Calculated properties

At the vdW-DF-cx level, manganese tetraboride (P21/c, No. 14) shows an elastic constant C33 of 539 GPa, an elastic constant C44 of 237 GPa and an elastic constant C66 of 233 GPa. At the LDA level, Sr2Co2O5 (Ima2) shows an isotropic shear modulus of 44.0 GPa, an isotropic Young's modulus of 118 GPa, an isotropic Poisson's ratio of 0.346, an elastic constant C11 of 134 GPa, an elastic constant C12 of 117 GPa and an elastic constant C13 of 104 GPa. At the HSEsol level, aluminium trichloride (C2/m, No. 12) shows a calculated band gap of 6.88 eV. When AgGaSe2 (I-42d) is measured, the C33 is 70.7 GPa (inelastic neutron scattering), the C44 is 21.2 GPa (inelastic neutron scattering) and the C66 is 24.7 GPa (inelastic neutron scattering). At the MS2 level, chalcopyrite silver selenogallate shows an elastic constant C33 of 67.4 GPa, an elastic constant C44 of 17.3 GPa and an elastic constant C66 of 27.2 GPa. In the lab, La2MgTiO6 (P21/c) shows a = 5.564 Å (powder XRD, on the paper's own axes). According to PBE, double perovskite lanthanum magnesium titanate has a lattice constant a of 5.584 Å, a lattice constant b of 5.653 Å, a lattice constant c of 9.683 Å and a cell angle β of 125.12 degrees. According to HSEsol, Ca3ZrSi2O9 (P21/c, No. 14) has a calculated least direct gap of 6.54 eV. At the B3LYP level, half-Heusler titanium nickel stannide shows a calculated least direct gap of 1.94 eV. According to revTPSS, ErPdBi intermetallic (F-43m, No. 216) has an elastic constant C33 of 145 GPa, an elastic constant C44 of 44.4 GPa and an elastic constant C66 of 44.4 GPa.